Simulation summary

Within r²SCAN+U, NiMnO$_{3}$ (Pnna, No. 52) is found to have an incompressibility of 150 GPa.

Within r2SCAN, BeH(BH$_{4}$) (C222$_{1}$, No. 20) is found to have a magnetic moment per atom of 0.00 μ_B/atom.

Within r2SCAN, Ba$_{3}$IrO$_{6}$ (P6$_{3}$/mmc, No. 194) is found to have an atomic volume of 18.0 A^3/atom.

Within r2SCAN, Li$_{2}$Sc$_{3}$P$_{3}$S (P4/mmm, No. 123) is found to have an E$_{f}$ of -1.59 eV per atom.

CoPd5Sb3 (Amm2) was studied in r2SCAN, where its E$_{f}$ equals -0.29 eV per atom.

Al$_{3}$CO$_{2}$ (P1, No. 1) was studied in r²SCAN+rVV10, where its E$_{f}$ equals -1.84 eV per atom.

Within PBEsol, Ti$_{3}$CrGe$_{8}$ (C222, No. 21) is found to have a crystallographic density D$_{x}$ of 7.14 g/cm^3, an energy relative to competing phases of 39 meV per atom and a Fermi-level density of states of 0.45 per eV per atom.

the orthorhombic PtGe (101) surface was studied in PBEsol, where its work function Φ equals 4.95 eV.

Experiment gives CaSO4 (Cmcm) a volume of 12.73 Å³/atom (diffraction). Within r2SCAN, CaSO4 (I-4) is found to have an atomic volume of 12.7 A^3/atom.

Within r2SCAN, CoPd$_{5}$Si$_{3}$ (Amm2, No. 38) is found to have a max. atomic moment of 1.16 μB, a net magnetization of 0.10 T, a magnitude of the spin polarisation of the Fermi-level density of states of 36 % and an energetic preference for ferromagnetism over the lowest-lying alternative ordering of 35 meV per magnetic atom.

BaIr2O5 (P-1) was studied in r2SCAN, where its atomic volume equals 13.2 A^3/atom.

Within r2SCAN, CoPdSn (P4/nmm) is found to have an atomic volume of 16.5 A^3/atom.

MoCrAl$_{4}$ (Pmmm, No. 47) was studied in r2SCAN, where its crystallographic density D$_{x}$ equals 4.71 g/cm^3, its energy relative to competing phases equals 180 meV per atom, its cohesive energy of the solid equals 4.05 eV per atom and its Fermi-level density of states equals 0.54 per eV per atom.

monoclinic NaLi3Fe4Mo4O20 (Cm, No. 8) was studied in r²SCAN+U, where its max. atomic moment equals 3.84 μB, its net magnetization equals 0.00 T and its energetic preference for ferromagnetism over the lowest-lying alternative ordering equals -201 meV per magnetic atom.

Nb$_{4}$VN$_{6}$ (P-6c2, No. 188) (double counting: fixed, bands: pbesol, kelvin: 300) was studied in PBEsol+DMFT at 300 K with a fixed double counting, paramagnetic, where its DMFT bandgap E$_{g}$ in the PM phase equals 0.0 eV, its correlation-induced mass enhancement calculated with DMFT equals 2.25, its γ$_{DMFT}$ per f.u. equals 38.7 mJ/(mol K²), its largest long-lived local moment along one axis in paramagnetic DMFT equals 0.85 μB and its maximum instantaneous local moment along a single axis (DMFT) equals 1.88 μB.

When MnNi3 (Cu3Au type, Pm-3m) is measured, the saturation moment per atom is 1.1 μB (0 K, ordered). Within PBEsol, MnNi$_{3}$ (P6$_{3}$/mmc, No. 194) is found to have a magnetic moment per atom of 1.11 μ_B/atom.